First-principles data

Q: What does GGA-PBEsol give for SrSi2-type BaSi2?
A: The energy of formation is -0.42 eV per atom.
Experimentally, BaSi2 (Pnma) has a formation enthalpy of -140 kJ/mol, or -0.484 eV/atom (powder, Knudsen effusion vapour pressures).

Q: What does PET-OMat-S+D3(BJ) (machine-learned potential) give for a 2D sheet of HfSSe (C2/m) (1-layer slab)?
A: The energy of formation is -1.42 eV per atom.

Q: What does GGA-PBEsol give for ordered Ga0.5Al0.5Sb0.75As0.25 (P3m1)?
A: The energy of formation is -0.15 eV per atom.

Q: What does revTPSS give for IrCo2Ni2Al5 (R3m) (remark: doubtful: it includes the strain energy of another functional's geometry)?
A: The energy of formation is -0.67 eV per atom.

Q: What does PBE+D3(BJ) give for TiSnS4 (P2/m)?
A: The energy of formation is -0.91 eV per atom.

Q: What does GGA-PBE give for ZrSn3Si4S2O14 (Pm)?
A: The energy of formation is -2.01 eV per atom.

Task: estimate the r²SCAN result for MoW2O9 (Cmmm).
Answer: energy of formation -2.16 eV per atom

Task: estimate the GGA-PBE result for ordered W0.5Mo1.5N (Imm2).
Answer: energy of formation -0.25 eV per atom

Task: estimate the GGA-PBEsol result for NiAs-type SnCu.
Answer: energy of formation -0.07 eV per atom

Task: estimate the GGA-PBEsol result for Rb2SnI6 (Fm-3m).
Answer: energy of formation -1.07 eV per atom

Q: What does PET-OMAD-S (machine-learned potential) give for InAlS3 (R32)?
A: The energy of formation is -0.81 eV per atom.

Q: What does DFT-LDA give for NiRhAs2Se6 (C2)?
A: The energy of formation is -0.16 eV per atom.

Q: What does SCAN give for a sheet of BiSbSe2Te (R3m) (1 layer) (remark: doubtful: it includes the strain energy of another functional's geometry)?
A: The energy of formation is -0.17 eV per atom.

Q: What does revTPSS give for CdIn2Se4 (I-42m) (remark: doubtful: it includes the strain energy of another functional's geometry)?
A: The energy of formation is -0.54 eV per atom.

Task: estimate the PET-MAD-S 1.6 (machine-learned potential) result for ordered MoS0.25Se0.25Te1.5 (Pm) (remark: doubtful: it includes the strain energy of another functional's geometry).
Answer: energy of formation -0.36 eV per atom

Q: What does PBE+D3(BJ) give for Sb2OTe2 (C2/m)?
A: The energy of formation is -0.48 eV per atom.